Computed values

formula  space group  case  theory  remark  result  measured
InGaN2  Pmn21  -1% biaxial strain in the (001) plane  DFT (PBE)  -  unit-cell parameter a 3.353 angstrom; lattice parameter b 5.886 angstrom; length of lattice vector c 5.514 angstrom; ρ_calc 6.487 g/cm^3; mean NN distance 2.005 angstrom; distance from gallium to the closest atom in its first coordination shell 1.938 angstrom  -
TiTaCN  P3m1  -  PET-OMat-S (machine-learned potential)  -  ΔH_f -0.80 eV per atom  -
hexagonal LiO  P6₃/mmc  uniaxial [112̄0] strain of +0.5%  DFT (PBE)  -  electron band mass 0.92 mₑ  -
TaAlCa₂O₆  I4/m  uniaxial [100] strain of -1%  DFT (LDA)  -  volume per atom 10.7 Å³/atom  -
VTiGeSi₃  C2  uniaxial [100] strain of -1.2%  DFT (PBE)  -  longest Ti bond length in the first coordination shell 2.809 angstrom; avg. transverse strain ε_T 0.197 %  -
double perovskite Ba2NiMoO6  Fm-3m  at 4.5 GPa  DFT (PBE)  -  volume per atom 12.9 Å³/atom  Ba2NiMoO6 (Fm-3m) at ambient pressure: volume = 13.03 Å³/atom (diffraction)
Mg₃SeTe₂  Imm2  uniaxial [100] strain of +1.5%  DFT (LDA)  -  strain-induced change in total energy 0.718 meV atom⁻¹; tension-positive uniaxial stress 0.591 GPa  -
rock salt TiC  -  -  rSCAN  -  volume per atom 10.1 Å³/atom  volume = 10.13 Å³/atom (diffraction)
Al₂GaScN₄  Pm  -  MACE-MPA-0 (machine-learned potential)  without LO-TO splitting  highest optical phonon frequency at Γ 702 cm⁻¹  -
cubic WO₃  -  uniaxial [110] strain of -1.5%  PET-OMAD-S (machine-learned potential)  -  strain-induced change in total energy 2.138 meV atom⁻¹; tension-positive uniaxial stress -3.205 GPa  -
InScY₆N₈  P2/m  -0.5% (001) biaxial strain  PBE+rVV10L  -  electron band mass 0.23 mₑ  -
Se  P3121  -  PBE+D3(BJ)  -  Hill shear modulus 19.04 GPa; aggregate Young's modulus Y (VRH) 46.46 GPa; C11 35.86 GPa; C12 9.38 GPa; C13 27.08 GPa  shear modulus = 9.2 GPa (trigonal, isotropic value for single-crystal data), Young's modulus = 23.4 GPa (hexagonal, isotropic average from single-crystal elastic constants, ultrasonics), C11 = 18.7 GPa (hexagonal, single crystal, 300 K), C12 = 7.3 GPa (trigonal, single crystal, 298 K), C13 = 26.2 GPa (hexagonal, single crystal, 300 K)
wurtzite BeTe  P63mc  -  revPBE  -  ΔH_f -0.25 eV per atom  -
LiMoTa₂  Fm3̄m  constrained to the Ta₂MoZn lattice  WC  doubtful  mean magnitude of the group velocity on the Fermi surface 3.656 10⁵ m/s  -
ZnMn₂CdSe₄  Pm  -  hybrid DFT (HSE06)  not the ground state  highest spin moment of any atom 4.513 μB  -
Ga₃Sb₂As  P3m1  -  DFT (PBE)  doubtful  average DOS within approximately ±0.2 eV of the Fermi level 0.035 states/eV per atom  -